* zirconium monobromide (ZrBr) (P2_1/m, monoclinic): DFT-PBE atomic volume 27.2 A^3/atom; vs experiment: ZrBr (R-3m): volume 24.86 Å³/atom (diffraction)
* KCuF6 (R-3, rhombohedral): DFT (r2SCAN) atomic volume 13.4 A^3/atom
* Co3H (P6_322, hexagonal), transition: Curie: PBE force theorem, mean field mean-field TC from force-theorem exchange parameters 1537 K
* ThIrSi (I4_1md, tetragonal): DFT-PBE (remark: metallic, and in good metals electrons carry most of the heat) average sound velocity vm 1.82 km/s, maximum speed of sound in any direction 4.36 km/s, min. single-crystal sound speed (all directions) 1.28 km/s, acoustic impedance Z (polycrystal) 47.4 MRayl, Cahill–Watson–Pohl κL,min at room temperature 0.50 W/mK
* Li6BN3 (R-3m, rhombohedral): DFT (r2SCAN) ρ 1.65 g cm⁻³, energy relative to competing phases 69 meV per atom, E_coh 3.69 eV/atom
* NaTiTaO5 (C2/c, monoclinic): r²SCAN+U theoretical direct band gap 3.88 eV
* La2Mn2I (P63/mmc): DFT-PBE total magnetic moment per atom 0.00 μ_B/atom
* CaCuTi2O6 (I-4m2, tetragonal): the learned potential PET-MAD, at its own relaxed structure and not DFT's equilibrium volume predicted by a machine-learned interatomic potential 12.02 A^3/atom, formation energy ΔEf with structures relaxed and evaluated by a machine-learned interatomic potential -2.764 eV/atom, formation energy with respect to competing phases, with relaxations and energies from the same ML interatomic potential 120 meV per atom
* Be15B2C7 (R3m, rhombohedral): diffusion Monte Carlo on cohesion (with LDA's fixed nodes, against r²SCAN) diffusion Monte Carlo correction to the cohesive energy -0.32 eV/atom
* CsYb2I5 (I4/mcm): hybrid DFT (HSE06) theoretical VBM–CBM gap 3.20 eV
* sodium zinc antimonide (NaZnSb) (P4/nmm, tetragonal): HSEsol enthalpy of formation -0.38 eV/atom
* CaMnOsGe2 (I-4m2, tetragonal): DFT (r2SCAN) total magnetic moment per atom 0.60 μ_B/atom
* Cu2MgSnS4 (I-42m): DFT (r2SCAN) total magnetic moment per atom 0.00 μ_B/atom
* yttrium oxide (Y2O3) (R-3c, rhombohedral), compare: structure: PBE against the same structure PBE energy above the lower-lying structure in the trial's report 52 meV per atom
* V2B2N (R-3m): DFT-PBE total magnetic moment per atom 0.00 μ_B/atom
* copper cobalt germanium sulfide (Cu2CoGeS4) (I-42m, tetragonal): DFT (r2SCAN) total magnetic moment per atom 0.00 μ_B/atom
* cobalt(II,III) oxide (Co3O4) (Cmmm, orthorhombic), compare: structure: DFT-PBEsol V0 (PBEsol) 9.08 A^3/atom, energy of formation ΔEf (GGA-PBEsol) -1.028 eV/atom, maximum local magnetic moment (PBEsol) 2.01 μ_B; vs experiment: Co3O4 (Fd-3m): volume 9.43 Å³/atom (301 K, diffraction), formation enthalpy -892 kJ/mol, or -1.32 eV/atom (298 K, thermochemical tables)
* SrMnO(BO3) (Pnma, orthorhombic): r²SCAN+U+rVV10 total magnetic moment per atom 0.00 μ_B/atom
* NaUO3 (Im-3): DFT (r2SCAN) ρ 7.15 g cm⁻³, energy relative to competing phases 10 meV per atom, E_coh 6.14 eV/atom; vs experiment: NaUO3 (orthorhombic CaTiO3 type, Pnma): density 7.2 g/cm³ (X-ray density, X-ray powder diffraction)
* NiScF6 (R-3), element: Li: r²SCAN+U average voltage V_ave on Li uptake 5.91 V, gravimetric capacity when filled with Li 119 mAh/g
* CsMo3O9 (C2/m): r²SCAN+U enthalpy of formation -2.01 eV/atom
* strontium digermanide (SrGe2) (I4_1/amd, tetragonal): DFT (r2SCAN) ρ 5.07 g cm⁻³, energy relative to competing phases 40 meV per atom, E_coh 3.71 eV/atom, Fermi-level density of states 0.35 per eV per atom
* Mn3Cl8 (C2/m, monoclinic): r²SCAN+rVV10 maximum magnetic moment on an individual atom 4.37 μ_B, net magnetization 0.00 T, energy gain of the FM state over the most stable alternative spin configuration -9 meV per magnetic atom
* K2LiRhCl6 (P-3m1, trigonal): r²SCAN+rVV10 atomic volume 23.6 A^3/atom